DFT results

## palladium (Fm-3m)
PBEsol results
remark: doubtful
density ρ: 12.16 g/cm^3
measured: density 12 g/cm³ (cubic, 293 K)

## As2S3 (C2/m)
PBE+D3(BJ) results
density ρ: 3.989 g/cm^3
average distance from each atom to its closest neighbor: 2.382 Å
unit cell dimension a: 12.86 Å
b-axis lattice constant: 3.575 Å
unit-cell parameter c: 8.958 Å
cell angle beta (conventional cell): 95.87 deg
measured: As2S3 (amorphous): density 3.27 g/cm³ (290 K)

## Sc5YN6 (scandium yttrium nitride) (P4/mmm)
PBEsol results
density ρ: 4.679 g/cm^3
average distance from each atom to its closest neighbor: 2.215 Å
unit cell dimension a: 3.221 Å
unit-cell parameter c: 13.60 Å
mean bond length between the Y site and its 6 nearest neighbours: 2.314 Å

## Hf2NbTiO8 (hafnium niobium titanium oxide) (I-42m)
r2SCAN results
density ρ: 8.123 g/cm^3
average distance from each atom to its closest neighbor: 1.974 Å
unit cell dimension a: 4.997 Å
unit-cell parameter c: 10.24 Å
mean bond length between the Nb site and its 8 nearest neighbours: 2.168 Å

## NaAgO (sodium silver oxide) (I4/mmm), initial space group I-4m2
r2SCAN results
density ρ: 4.790 g/cm^3
average distance from each atom to its closest neighbor: 2.148 Å
unit cell dimension a: 9.415 Å
unit-cell parameter c: 4.594 Å
smallest separation between any silver atom and another atom: 2.064 Å
measured: a = 9.52, c = 4.617 Å

## anti-Ruddlesden-Popper Ba4Sb2O (I4/mmm)
PBE results
density ρ: 5.131 g/cm^3
average distance from each atom to its closest neighbor: 3.052 Å
unit cell dimension a: 5.329 Å
unit-cell parameter c: 18.43 Å
average first-shell bond length around the Ba site: 2.828 Å
measured: a = 5.116, c = 17.946 Å (diffraction)

## SnMoS2Se2 (P3m1)
PBE+D3(BJ) results
density ρ: 5.824 g/cm^3
average distance from each atom to its closest neighbor: 2.553 Å
unit cell dimension a: 3.432 Å
unit-cell parameter c: 12.20 Å
mean bond length between the Sn site and its 6 nearest neighbours: 2.629 Å

## Zn3SnTe4 (P4/mmm)
r2SCAN results
density ρ: 6.658 g/cm^3
average distance from each atom to its closest neighbor: 2.838 Å
unit cell dimension a: 4.208 Å
unit-cell parameter c: 11.62 Å
mean bond length between the Zn site and its 6 nearest neighbours: 2.939 Å

## CuYOS (R3m)
PBEsol results
density ρ: 5.294 g/cm^3
average distance from each atom to its closest neighbor: 2.205 Å
unit cell dimension a: 3.811 Å
unit-cell parameter c: 15.00 Å
mean bond length between the Y site and its 3 nearest neighbours: 2.209 Å

## WMoN2 (tungsten molybdenum nitride) (Pnnm)
PBEsol results
remark: doubtful: the cells may differ in a second way, such as a distortion that only some of them made, so their differences needn't come from the stated change
density ρ: 12.97 g/cm^3
average distance from each atom to its closest neighbor: 2.161 Å

## HgMg3S2Se2 (P3m1)
PBEsol results
density ρ: 4.109 g/cm^3
average distance from each atom to its closest neighbor: 2.498 Å
unit cell dimension a: 4.147 Å
unit-cell parameter c: 13.45 Å
mean bond length between the Mg site and its 4 nearest neighbours: 2.521 Å

## MnHgS2 (manganese mercury sulfide) (P3m1)
PBEsol results
remark: not the ground state
density ρ: 5.728 g/cm^3
average distance from each atom to its closest neighbor: 2.417 Å
unit cell dimension a: 4.041 Å
unit-cell parameter c: 6.554 Å
mean bond length between the Mn site and its 4 nearest neighbours: 2.408 Å

## Ba2ScTaO6 (barium scandium tantalum oxide) (P4/mmm)
PBE results
density ρ: 6.933 g/cm^3
average distance from each atom to its closest neighbor: 2.183 Å
unit cell dimension a: 4.127 Å
unit-cell parameter c: 8.389 Å
mean bond length between the Sc site and its 6 nearest neighbours: 2.120 Å

## RbBiO2 (rubidium bismuth oxide) (R-3m)
r2SCAN results
density ρ: 7.293 g/cm^3
average distance from each atom to its closest neighbor: 2.555 Å
unit cell dimension a: 3.625 Å
unit-cell parameter c: 19.59 Å
mean bond length between the Rb site and its 6 nearest neighbours: 2.904 Å

## HfSi5N8 (I-4)
PBE results
density ρ: 4.784 g/cm^3
average distance from each atom to its closest neighbor: 1.767 Å
unit cell dimension a: 6.705 Å
unit-cell parameter c: 6.655 Å
mean bond length between the Hf site and its 4 nearest neighbours: 1.997 Å

## intermetallic FeCoAl2 (Pmc2_1)
PBE results
density ρ: 5.608 g/cm^3
average distance from each atom to its closest neighbor: 2.473 Å
unit cell dimension a: 4.094 Å
b-axis lattice constant: 5.021 Å
unit-cell parameter c: 4.861 Å
mean bond length between the Al site and its 2 nearest neighbours: 2.484 Å

## KLaPbNbO6 (F-43m), at 2.5 GPa
PBEsol results
remark: doubtful
density ρ: 6.590 g/cm^3

## HfZrW2Si2 (P-62m)
PBE results
density ρ: 11.46 g/cm^3
average distance from each atom to its closest neighbor: 2.632 Å
unit cell dimension a: 7.058 Å
unit-cell parameter c: 6.986 Å
mean bond length between the W site and its 4 nearest neighbours: 2.591 Å

## antifluorite sodium selenide, -1% biaxial strain parallel to (110)
PBEsol results
density ρ: 2.721 g/cm^3
average distance from each atom to its closest neighbor: 2.904 Å
minimum distance from Na to its nearest neighbors: 2.904 Å
distance from Na to its farthest first-shell neighbor: 2.926 Å
ε_⊥ (normal to the (110) plane): 0.666 %
measured: unstrained Na2Se (Fm-3m): density 2.62 g/cm³ (298 K)

## cubic perovskite potassium tantalum oxide
PBEsol results
density ρ: 7.025 g/cm^3
average distance from each atom to its closest neighbor: 2.158 Å
unit cell dimension a: 3.987 Å
mean bond length between the K site and its 6 nearest neighbours: 2.819 Å
measured: density 7.012 g/cm³ (cubic perovskite), a = 3.986 Å (perovskite)

## GaBNSb (Pmn2_1)
r2SCAN results
density ρ: 6.052 g/cm^3
average distance from each atom to its closest neighbor: 1.852 Å
unit cell dimension a: 3.474 Å
b-axis lattice constant: 5.965 Å
unit-cell parameter c: 5.728 Å
mean bond length between the Sb site and its 3 nearest neighbours: 2.266 Å

## intermetallic Co2AlCu (P-6m2)
PBE results
density ρ: 7.280 g/cm^3
average distance from each atom to its closest neighbor: 2.489 Å
unit cell dimension a: 2.619 Å
unit-cell parameter c: 8.004 Å
mean bond length between the Al site and its 12 nearest neighbours: 2.544 Å

## BaYbPI (R3m)
PBE results
density ρ: 5.571 g/cm^3
average distance from each atom to its closest neighbor: 3.096 Å
unit cell dimension a: 4.509 Å
unit-cell parameter c: 23.79 Å
mean bond length between the I site and its 6 nearest neighbours: 3.559 Å

## GeBiGaS4 (I-4m2)
PBE results
density ρ: 5.070 g/cm^3
average distance from each atom to its closest neighbor: 2.581 Å
unit cell dimension a: 5.468 Å
unit-cell parameter c: 10.51 Å
average first-shell bond length around the S site: 2.714 Å